FeNa4O4 (space group #2) by a learned potential, on a structure that the potential relaxed and DFT didn't → volume by a learned potential, on a structure that it relaxed and DFT didn't 13.19 Å³ per atom, formation energy by a learned potential, on a structure that it relaxed and DFT didn't -1.641 eV per atom, energy above rivals by a learned potential, on a structure that it relaxed and DFT didn't -30 meV per atom; vs lab value: volume 13.48 Å³/atom (diffraction)
Li2Be5H12 (space group P-4) by r2SCAN meta-GGA → formation energy -0.15 eV/atom